Simulation summary

## WO3 (tungstic oxide) (space group Pbcm), Nb replacing W (Nb_W)
r2SCAN, against HSE06's band edges results
defect's donor level, below the conduction-band bottom: 1.87 eV
defect's acceptor level, above the valence-band top: 1.04 eV
defect's deepest level, from the nearer band edge: 1.04 eV

## Rb2Ca(CO3)2 (space group R-3m)
r2SCAN+rVV10 results
density: 3.51 g/cm³
energy above competing phases: -23 meV/atom
cohesive energy: 5.51 eV/atom

## ThCr2B6 (thorium chromium boride) (space group Immm)
DFT-r2SCAN results
volume: 9.4 Å³ per atom
measured: volume 9.67 Å³/atom (diffraction)

## CdGeO3 (cadmium metagermanate) (space group C2/c)
DFT-r2SCAN results
density: 5.94 g/cm³
energy above competing phases: 5 meV/atom
cohesive energy: 4.33 eV/atom
measured: density 5.7 g/cm³ (diopside type, direct density measurement)

## Pt2CdH2 (space group I4/mmm)
DFT-r2SCAN results
volume: 11.3 Å³ per atom

## Zr2Zn (space group I4/mmm)
DFT-r2SCAN results
elongation of the equilibrium shape: 1
flatness of the equilibrium shape: 1.06
share of the equilibrium shape on its main form of face: 31 %
mean surface energy of the equilibrium shape: 1.72 J/m²
formation energy of a 5 nm particle: 0.075 eV per atom
sphericity of the equilibrium shape: 0.97

## Cd3SiO5 (space group P4/nmm)
r2SCAN+rVV10 results
density: 6.42 g/cm³
energy above competing phases: 4 meV/atom
cohesive energy: 4.50 eV/atom

## PtZn16Tl15Li16S32 (space group P1)
r2SCANh results
volume: 20.9 Å³ per atom

## Zr8C4O3 (space group C2/m), interstitial Ni atom (Ni_i)
DFT-r2SCAN results
binding energy of one added Ni atom: -1.10 eV
volume that one added Ni atom takes up: 9.9 Å³
change of the cell's net moment with one Ni atom added: 0.00 μB

## InZnAsSe (space group R3m), neutral Se vacancy (V_Se)
DFT-HSE06 results
change of the net moment by a vacancy: 0.00 μB

## GaAl2P3 (gallium aluminum phosphide) (space group Cc), (13-3) facet
DFT-r2SCAN results
surface energy: 1.00 J/m²

## MgCuIn (space group F-43m), (111) surface
r2SCAN+rVV10 results
surface energy: 1.02 J/m²

## ZrCoGe (space group Pnma)
DFT-r2SCAN results
formation energy: -0.69 eV per atom

## HfTaN2 (hafnium tantalum nitride) (space group Pbcm), interstitial H atom (H_i)
DFT-r2SCAN results
binding energy of one added H atom: -0.53 eV
volume that one added H atom takes up: 2.6 Å³
change of the cell's net moment with one H atom added: 0.00 μB

## Mg-Mo-Ir compound Mg36MoIr17 (space group P4/mmm)
DFT-r2SCAN results
formation energy: -0.30 eV per atom

## Sr23SnNb4O32 (strontium tin niobium oxide) (space group Cm)
DFT-r2SCAN results
largest atomic moment: 0.42 μB
magnetisation: 0.00 T
lead of parallel spins over the best other order: -6 meV per magnetic atom

## chalcopyrite ZnGeSb2, (103) facet
DFT-r2SCAN results
surface energy: 0.65 J/m²

## Hf2AgN (hafnium silver nitride) (space group Cmcm)
DFT-r2SCAN results
bulk modulus: 160 GPa

## Ti4As3 (titanium arsenide) (space group I-43d), (100) facet
DFT-PBEsol results
surface energy: 1.51 J/m²

## SrNiO3 (strontium nickelate) (space group P6_322)
r2SCAN+U results
formation energy: -1.80 eV per atom

## Hf-Ta-Ru compound Hf3TaRu4 (space group Im-3m)
DFT-r2SCAN results
bulk modulus: 225 GPa

## Nb-Ir compound Nb5Ir7 (space group Pmm2)
DFT-r2SCAN results
formation energy: -0.53 eV per atom

## Sr3GeO5 (space group I4cm), neutral O vacancy, O-rich
DFT-r2SCAN results
formation energy: 4.01 eV

## orthorhombic copper cadmium germanium sulfide
HSE06+D3 results
computed least direct gap: 1.87 eV
computed band gap with spin-orbit coupling: 1.87 eV
density: 4.74 g/cm³
energy above competing phases: -19 meV/atom
measured: band gap 2.05 eV (orthorhombic), density 4.6 g/cm³ (orthorhombic, from X-ray cell)